DFT results

crystal; symmetry; functional; ΔEf [eV per atom]; experiment
Y3GaS6; Cmc21; r²SCAN; -2.02; -
SrIn; Fdd2, orthorhombic; r²SCAN; -0.56; -
PbAl4O8; C2/m, monoclinic; HSE06; -2.54; -
GaAl3N4; Pm, monoclinic; HSE06; -1.27; -
CoCu3Al6; P3m1, trigonal; r²SCAN; -0.31; -
NaErTi2O6; Pmn21, orthorhombic; r2SCANh; -3.37; -
LaBiO2I2; P4mm; r²SCAN; -2.04; -
AuSCl; P21/c, monoclinic; HSE06+D3; -0.12; -
GdPd2Si; Pnma, orthorhombic; r²SCAN; -0.96; -
Li2GeN2; P21/c, monoclinic; r2SCANh; -0.54; -
Sr6BiAl(BO3)6; R-3; HSE06; -2.79; -
LaSiO3F; P-62c, hexagonal; r²SCAN; -3.64; -
Ag6(TeO6)(O2); R-3, rhombohedral; r²SCAN; -0.38; -
EuGe2-type strontium digermanide; -; r²SCAN; -0.58; -
Sr2Au5Zn5; Cmmm, orthorhombic; r²SCAN; -0.47; -
NaPd4Tl6; I-42m, tetragonal; r²SCAN; -0.20; -
AgAlSeS; I212121, orthorhombic; r²SCAN; -0.82; -
gamma-TiCu; P4/nmm; r²SCAN; -0.14; formation enthalpy -19.2 kJ/mol (powder, high-temperature calorimetry)
BaCu2O2; I41/amd, tetragonal; r2SCAN+U+rVV10; -1.58; -
HfNbInC; P-3m1, trigonal; r²SCAN; -0.67; -
LuZnAsO; P4/nmm, tetragonal; r²SCAN; -1.96; -
TaNi6In; P63/mmc, hexagonal; r²SCAN; -0.18; -
CaPtZn2; Cmcm; r²SCAN; -0.66; -
Hf4CuN2; Cmcm, orthorhombic; r²SCAN; -1.23; -
La3Ni4Ge4; Immm; r²SCAN; -0.74; -
Ba3Zn2P4; C2/m, monoclinic; r²SCAN; -1.02; -
Bi4As2S3; P-3m1, trigonal; r2SCAN+rVV10; -0.23; -
SrTi2As2O; P4/mmm, tetragonal; r²SCAN; -1.76; -
BiSbTe3; R3m, rhombohedral; rev-vdW-DF2; -0.17; -
Cu2ZnSiTe2Se2; Fmm2, orthorhombic; r2SCAN+rVV10; -0.31; -
Ti4Al2CO; P-3m1, trigonal; HSE06; -1.15; -
zircon-type scandium orthophosphate; -; r²SCAN; -3.16; -